Calculated properties

* Sc8As3PS3 (R-3m): r²SCAN resistivity times mean free path along worst axis 26.2 ×10⁻¹⁶ Ω m²
* Sc3PdCu8 (P3m1): r²SCAN colour CIELAB (L*) 77, colour CIELAB (a*) 3, colour CIELAB (b*) 2, colour CIELAB (C*) 4
* CsKCaCl4 (I4mm): r²SCAN+rVV10 electron mass (in the ab plane) 0.46 m_e, electron mass (along c) 0.50 m_e
* NpTeO6 (R-3): r²SCAN electrons per atom (filled shells, Te 5p) 1.1, band centre from the valence band top (filled shells, Te 5p) -5.45 eV, electrons per atom (filled shells, O 2p) 4.7, band centre from the valence band top (filled shells, O 2p) -2.35 eV
* KInGa2I4 (P2/m): r²SCAN+SOC valence spin splitting 0.00 meV, valence spin splitting coefficient α 0.00 eV Å, conduction spin splitting 0.00 meV, conduction spin splitting coefficient α 0.00 eV Å
* ScNbSi (I4/mmm): r²SCAN mean interband ε2 from 800 to 2500 nm 36
* Ca3Cu7Ga2 (R-3m): r²SCAN interband ε2 (3 eV) 6.6, interband ε2 (5 eV) 5.3
* Ca2SeI2 (R-3m): r²SCAN+rVV10 shifted to the HSE06 gap onset of direct absorption at 1 per μm 4.56 eV, calculated onset above band gap 0.81 eV, onset of direct absorption at 10 per μm 4.61 eV, direct absorption at 589 nm 0.00 per μm, efficiency of an ideal solar cell 0.5 μm thick by direct absorption 0.0 %
* Na2CaHfS4 (P2/m): r²SCAN electron density of states mass 1.1 m_e, effective density of conduction states at 300 K 2.9e+19 per cm³, distance to the next conduction band 1.52 eV, hole mass 0.74 m_e, hole density of states mass 1.3 m_e, effective density of valence states at 300 K 3.6e+19 per cm³
* Mg3Au2Zn2 (Cmmm): r²SCAN width of hyperbolic range 0.00 eV, mean interband ε2 from 800 to 2500 nm 50
* KAgHoCl5 (C2/c): r²SCAN+rVV10 nearest neighbours (Ag–Cl) 2.55 Å, nearest neighbours (Ho–Cl) 2.59 Å, nearest neighbours (K–Cl) 3.04 Å
* La6IrSn2 (P-62m): r²SCAN formation energy -0.70 eV per atom
* Ni(NO3)2·2H2O (P21/c): HSE calculated least direct gap 5.15 eV
* CaHf2WO8 (Cmmm): r²SCAN electron mass (along a) 0.80 m_e, electron mass (along c) 1.3 m_e, electron mass (along b) 2.1 m_e
* Ga27As26N (P1): r²SCAN mean Bader basin volume (Ga) 16.3 Å³, mean Bader basin volume (As) 28.5 Å³, mean Bader basin volume (N) 16.2 Å³
* MgAu5 (C2/m): r²SCAN reflectance (450 nm) 44 %, reflectance (550 nm) 73 %, reflectance (633 nm) 83 %, reflectance (650 nm) 84 %
* CrTiTe4 (C2/m): r²SCAN+rVV10 site moments (Cr) 2.96 μB, site moments (Ti) 0.04 μB
* La3Cu2Si3 (Cmcm): r²SCAN reflectance (450 nm) 43 %, reflectance (550 nm) 46 %, reflectance (633 nm) 50 %, reflectance (650 nm) 50 %
* NaLiPbO3 (C2/m): HSE calculated least direct gap 2.91 eV, calculated band gap with spin-orbit coupling 2.80 eV, calculated least direct gap with spin-orbit coupling 2.91 eV
* Cs4TlPb3F12 (Im-3m): r²SCAN electrons per atom (filled shells, Pb 6s) 1.8, band centre from the Fermi level (filled shells, Pb 6s) -5.97 eV, electrons per atom (filled shells, Pb 6p) 0.7, band centre from the Fermi level (filled shells, Pb 6p) -5.06 eV, electrons per atom (filled shells, F 2p) 5.7, band centre from the Fermi level (filled shells, F 2p) -4.15 eV
* Rb2TlGe2Cl7 (C2/m): r²SCAN+rVV10 electron effective mass 0.41 electron masses
* alpha-manganese molybdate: r²SCAN+U Neel temperature 14 K, mean field temperature 24 K, Curie Weiss temperature -6.9 K, magnon bandwidth 3.8 meV, fastest magnon speed 1.1 km/s, slowest magnon speed 0.37 km/s; vs observed: Néel temperature = 10.7 K, Curie-Weiss temperature = -31 K (single crystal, Curie-Weiss fit above 30 K)
* Y4Ir3Ga (Pmm2): r²SCAN colour CIELAB (L*) 80, colour CIELAB (a*) 0.00, colour CIELAB (b*) 2, colour CIELAB (C*) 2
* SrZn(CO3)2 (R-3): r²SCAN shifted to the HSE06 gap refractive index at 589 nm (across c) 1.75, refractive index at 589 nm (along c) 1.56